tetragonal V2ZnAl (space group P4/mmm); PBE; calculated band gap 0.00 eV
hexagonal Ca2SbBr (space group P-6m2), (11-20)-oriented surface, 5.3 Å slab; SCAN; calculated band gap 1.81 eV
rock-salt yttrium nitride; MS2; calculated band gap 0.41 eV [expt.: band gap 1.5 eV]
anatase-type zirconium dioxide, (001)-oriented surface, 8.1 Å slab; PBE; calculated band gap 3.26 eV [expt.: bulk ZrO2 (phase not stated): band gap 5.6 eV (nominal reported gap)]
indium arsenide, (110)-cut slab, approx. thickness 9 Å, Sb instead of the outermost As; HSE06@PBE; calculated band gap 1.15 eV
cubic aluminum antimonide (space group F-43m); GW (G0W0 from PBE); calculated band gap 1.68 eV [expt.: band gap 1.63 eV (300 K)]
cubic Na3LiH4 (space group Pm-3m); GW (G0W0 from PBEsol); calculated band gap 5.57 eV
rhombohedral NaYbS2 (space group R-3m), (11-20)-oriented surface, 7.8 Å slab; PBE (remark: 4f levels left out); calculated band gap 2.63 eV [expt.: bulk NaYbS2 (R-3m): band gap 2.7 eV (optical absorption)]
tetragonal Hf2SnSiO8 (space group I-4m2); HSE06@PBE; calculated band gap 5.31 eV
diamond cubic silicon, (110)-oriented surface, H-capped slab of thickness 5.8 Å; r2SCAN; calculated band gap 1.75 eV [expt.: bulk Si (diamond cubic, Fd-3m): band gap 1.1 eV]
WTiO4 (space group Cmmm), (010) surface, 6.9 Å film; vdW-DF-C09; calculated band gap 0.00 eV
wurtzite lithium bromide, (10-10)-oriented surface, 10.7 Å slab; PBEsol; calculated band gap 4.87 eV [expt.: bulk LiBr (Fm-3m): band gap 7.9 eV]